Computed values

When Ti5Ru3 (P4/mmm, no. 123) is calculated with DFT-HSE06, the computed energy band gap is 0.00 eV.
We ran DFT (LDA) on gamma-GeTe (under 4 GPa pressure) (remark: doubtful: so small a gap may close between the k-points) and found that its strong-absorption onset (α = 10 μm⁻¹) is 0.396 eV, its reflectance at 589 nm is 81.28 %, its real part of the complex refractive index at 589 nm is 2.737, its optical constant k at λ = 589 nm is 6.673, its real part of the complex refractive index at 193 nm is 1.705 and its optical constant k at λ = 193 nm is 2.280. When GeTe (R3m) at ambient pressure is measured, the refractive index is 6.
When HfAuZn4 (P6/mmm) (-0.8% uniaxial strain along [0001]) is calculated with DFT-r2SCAN, the cell length a is 4.316 angstrom, the unit-cell parameter c is 5.832 angstrom, the density is 11.24 g cm⁻³, the mean nearest-neighbour (NN) spacing is 2.624 angstrom, the minimum distance from Zn to its nearest neighbors is 2.492 angstrom and the maximum first-shell bond length around zinc is 2.492 angstrom.
When FeSi2 (Cmce) is calculated with DFT-HSE06 (remark: doubtful), the electron effective mass is 2.77 m₀.
When CaTiIrAl (P4/nmm) (-1.5% biaxial strain in the (110) plane) is calculated with DFT-r2SCAN, the strain energy is 5.218 meV/atom and the average in-plane stress (tensile positive) is -3.085 GPa.
When MnF3 (Pm-3m, no. 221) (opposite spins on successive (111) layers) is calculated with vdW-DF-cx (remark: doubtful: it includes the strain energy of another functional's geometry), the total energy relative to the ferromagnetically initialized calculation is 364.6 meV per Mn atom.
When In2Al2Ga2Te5Se (Cm, no. 8) (under uniaxial strain of +1.5% in the [010] direction) is calculated with r²SCAN+D3(BJ), the strain energy is 1.308 meV/atom and the uniaxial stress σ (positive in tension) is 0.892 GPa.
We ran PBE0 on CO2 (Cmce, no. 64) (under 2 GPa pressure) and found that its computed lowest direct bandgap is 10.19 eV.
We ran DFT-PBEsol on L21 VCo2Si and found that its elastic constant C12 is 219.3 GPa, its elastic constant C44 is 141.3 GPa, its maximum atom-resolved spin moment is 0.997 μB and its Poisson's ratio from the Hill-averaged bulk and shear moduli is 0.356.
When TiNb2Ru4Al (R-3m, no. 166) (R-3m ordered phase, 100% dissimilar pairs) is calculated with DFT-PBEsol, the DOS near E_F (about ±0.4 eV) is 0.561 states/eV per atom.
When In2Al2NAs3 (Pmm2, no. 25) is calculated with DFT-HSE06 (remark: doubtful: it includes the strain energy of another functional's geometry), the E_form is -0.42 eV atom⁻¹.
We ran DFT-HSE06 on InGa2 (I4/mmm, no. 139) (remark: doubtful: it relaxed to a cell whose proportions differ from the given one's by over 8%) and found that its DOS near E_F (about ±0.2 eV) is 0.384 states/eV per atom, its avg. Fermi velocity v_F is 14.13 10⁵ m/s, its elastic constant C11 is 35.88 GPa, its elastic constant C12 is 57.27 GPa, its elastic constant C13 is 49.13 GPa and its elastic constant C33 is 52.60 GPa.
When V2WN3 (P3, no. 143) (under biaxial strain of -1% in the (0001) plane) is calculated with CHGNet 0.3.0 (machine-learned potential), the volume per atom is 9.9 Å³/atom.
We ran MACE-MPA-0 (machine-learned potential) on Ag8Ni (I4/mmm, no. 139) and found that its volume per atom is 17.2 Å³/atom.
When GdRuGe2 (P2_1/m, no. 11) is calculated with DFT-PBEsol, the magnetic moment is 1.75 μ_B/atom.
We ran DFT-PBEsol on γ-Ti3O5 (C2/c) (-1.2% uniaxial strain along [100]) and found that its volume per atom is 10.4 Å³/atom. As measured, unstrained Ti3O5 (C2/c) has a volume of 10.68 Å³/atom (300 K, diffraction).
When Pb2BiNbO6 (C2/m, no. 12) is calculated with DFT (LDA), the volume per atom is 14.3 Å³/atom.
We ran r²SCAN+D3(BJ)-ATM on C2H6Cd (P2_1/c, no. 14) (under 2 GPa pressure) and found that its hole effective mass (harmonic mean over directions) is 1.755 m₀.
When rhombohedral LiNbO3 (R3c, no. 161) is calculated with HSE06@PBE, the computed energy band gap is 5.45 eV. When LiNbO3 (R3c) is measured, the band gap is 4.2 eV (trigonal, single crystal).
We ran DFT-r2SCAN on GePb2 (P-3m1, no. 164) and found that its E_form is 0.24 eV atom⁻¹.
We ran GW (G0W0@PBEsol) on Hf2GeSiO8 (P-4m2, no. 115) (under biaxial strain of +1.5% in the (001) plane) and found that its computed lowest direct bandgap is 5.307 eV.
When VPd2Ge (I4/mmm, no. 139) is calculated with PBEsol+DMFT (remark: not the ground state), the max. long-lived d moment (PM state) is 1.632 μB, the largest instantaneous d-electron local moment is 2.366 μB and the mass enhancement m*/m is 3.165.
When In2TiFCl4 (P4/mmm, no. 123) is calculated with DFT-r2SCAN, the maximum atom-resolved spin moment is 0.866 μB.
We ran DFT-PBEsol on B20 CoGe (+1.5% biaxial strain in (111), no Poisson relaxation) and found that its strain energy is 6.614 meV/atom and its average in-plane stress (tensile positive) is 5.953 GPa.
When BaBiPS4 (C2/m) is calculated with DFT-PBEsol, the volume per atom is 25.0 Å³/atom.
When BaSiP2O8 (C2/m, no. 12) is calculated with DFT-r2SCAN, the electron effective mass is 0.53 m₀.
We ran DFT-r2SCAN on TiNbSb (I4mm) and found that its elastic constant C13 is 87.68 GPa, its elastic constant C33 is 312.8 GPa, its elastic constant C44 is 79.58 GPa, its Poisson's ratio from the Hill-averaged bulk and shear moduli is 0.263, its isotropic aggregate V_P is 5.718 km/s and its transverse acoustic velocity v_T in polycrystalline form is 3.245 km/s.
When Sr4PbS5 (I4/mmm, no. 139) is calculated with DFT-r2SCAN, the volume per atom is 27.5 Å³/atom.
We ran SG4 on MgCdHg2Se4 (I-42m) (remark: doubtful: the gap is so narrow that the bands may be inverted) and found that its electron effective mass is 0.03 m₀.
When Fe3Co3PdNi5 (Pmm2) is calculated with SOGGA (remark: doubtful: it includes the strain energy of another functional's geometry), the E_form is -0.03 eV atom⁻¹.
We ran DFT (LDA) on BaVI4 (P2/m) and found that its computed energy band gap is 0.65 eV.
We ran DFT-r2SCAN on RuIr8 (I4/mmm, no. 139) and found that its volume per atom is 14.2 Å³/atom.